Computed values

Within MS2, a sheet of Tl4HF3 is found to have a formation energy of -1.0 eV per atom.

A sheet of BN was studied in PBEsol, where its mean in-plane Young's modulus of the sheet equals 276.3 N/m.

Within PET-MAD-S 1.6 (machine-learned potential), cubic NaTlGeF6 (F-43m) is found to have a formation energy of -2.7 eV per atom.

Within r2SCAN, a sheet of BiGaS3 is found to have an electron affinity of 4.7 eV.

Within PBEsol, a (110)-oriented surface of InSb (9.2 Å film) is found to have an ionization energy of 4.6 eV. As measured, it has an ionisation energy of 4.84 eV (single crystal, (110) face, 1x1 surface).

A C_N center (site 4 of 4) in alpha-Si3N4 (1 in 16) was studied in r2SCAN, where its calculated widest gap near the Fermi level equals 3.247 eV and its calculated gap between filled and empty levels equals 1.731 eV. In the lab, undoped Si3N4 (P31c) shows an optical gap of 5.6 eV (powder, diffuse reflectance edge).

A neutral S_Se center (site 2 of 7) in monoclinic Sn4SSe7 (Pm) (24-atom cell, from the pure elements) was studied in PBE+D3(BJ), where its formation energy equals -0.3 eV.

A (10-10)-oriented surface of hexagonal LaPd2Zn (P63/mmc) (7.6 Å film) was studied in PBEsol, where its density of states within about 0.2 eV of the Fermi level equals 0.571 states/eV per atom.

A neutral V_Ga center (site 3 of 4) in monoclinic Ga2AlAsSb2 (Cm) (36-atom cell, from the pure elements) was studied in SevenNet-l3i5 (machine-learned potential), where its formation energy equals 1.4 eV.

Within PBEsol, the (10-10) surface of Li3N (P6/mmm) (15.6 Å film) is found to have a mean distance to the nearest neighbour of 2.005 Å, a distance between the film's outermost nuclei of 14.62 Å and a shortest distance between two atoms of 1.925 Å.

cubic Nb3Sn was studied in r2SCAN, where its volume equals 19 Å³ per atom. Experiment gives it a volume of 18.42 Å³/atom (diffraction).

monoclinic Se (C2) was studied in PET-OMat-S+D3(BJ) (machine-learned potential), where its volume equals 25 Å³ per atom. Experiment gives Se (P21/c) a volume of 29.25 Å³/atom (150 K, diffraction).

rhombohedral GeBi2Se4 (R3m) was studied in rVV10 (remark: doubtful: it includes the strain energy of another functional's geometry), where its formation energy equals -0.3 eV per atom.

Within r2SCAN, a (110)-oriented surface of tetragonal ZrTi3VN5 (I4mm) (4.3 Å film) (remark: doubtful: it includes the strain energy of another functional's geometry) is found to have a surface energy of 1.5 J/m².

Within PBE+D4, the (100) surface of Cd5S3Te2 (I-4m2) (6.6 Å film) is found to have an electron affinity of 4.0 eV.

A (100)-oriented surface of orthorhombic GaB2N3 (Imm2) (4.1 Å film) was studied in rSCAN, where its electron affinity equals 4.5 eV.

A (110)-oriented surface of tetragonal Nb2VCN2 (I4/mmm) (4.3 Å film) was studied in PBEsol, where its surface energy equals 1.4 J/m².

A Ga_Ge center in rhombohedral GeSb2Te4 (R-3m) (1 in 4) was studied in rev-vdW-DF2 (remark: doubtful: it includes the strain energy of another functional's geometry), where its substitution energy equals -0.4 eV.

A sheet of tetragonal PbO (2 layers) was studied in revPBE, where its calculated band gap equals 2.1 eV. As measured, bulk PbO (tetragonal alpha-PbO, P4/nmm) has a band gap of 1.9 eV (optical measurement).

A P_S center in O3-type NaCrS2 (25% P) was studied in PBEsol (remark: doubtful: the moment doesn't fit the electron count, so bands are partly filled on this k-mesh), where its net spin moment of the cell equals 5.25 μB and its largest spin moment on one atom equals 2.849 μB.

tetragonal BaRu2P2 (I4/mmm) was studied in r2SCAN, where its density of states within about 0.2 eV of the Fermi level equals 0.311 states/eV per atom.

Within r2SCAN, Cu substituting for Zn in HgZnSSe (P3m1) (1 in 9) (remark: doubtful) is found to have a net spin moment of the cell of 0.500 μB and a largest spin moment on one atom of 0.153 μB.

A (100) film of WO2 (about 10 Å thick, with Se for the outermost O) was studied in vdW-DF-cx, where its calculated band gap equals 0.0 eV.

Within PBE, a neutral Ga_Al center (site 3 of 3) in monoclinic GaAlN2 (Cm) (48-atom cell) is found to have a mean outward shift of the defect site's first shell of neighbours of 0.055 Å and a largest shift of a host atom of 0.060 Å.

Within MACE-MPA-0 (machine-learned potential), La2YLuO6 (P3m1) is found to have a volume of 15 Å³ per atom.

A neutral C vacancy in Zr4C3N (Pm-3m) (32-atom cell, from the pure elements) was studied in PET-OMAD-S (machine-learned potential), where its formation energy equals 1.5 eV.

Within PBE+D3(BJ), rhombohedral NbW3S4Te4 (R3m) (remark: doubtful) is found to have a density of states within about 0.4 eV of the Fermi level of 0.282 states/eV per atom.

Within PET-OMat-S (machine-learned potential), a neutral Nb_i center in tetragonal Nb5Se4 (I4/m) (27-atom cell, Nb-rich) is found to have a formation energy of 2.6 eV.

A (010) film of YScInN3 (about 7 Å thick (on the ordered crystal's own axes)) was studied in HSE06, where its electron affinity equals 2.2 eV.

Within MACE-MPA-0 (machine-learned potential), a neutral Te vacancy in InTe (Fm-3m) (32-atom cell, Te-rich) is found to have a formation energy of 1.2 eV.

Within HSE06@PBE, a (100)-oriented surface of tetragonal K2HgO2 (I4/mmm) (3.9 Å film) is found to have an electron affinity of 0.8 eV.

An O_N center (next to 3 In and 3 Y) in trigonal YInN2 (P-3m1) (5.56% O) was studied in PBEsol, where its calculated widest gap near the Fermi level equals 0.763 eV and its calculated gap between filled and empty levels equals 0.000 eV.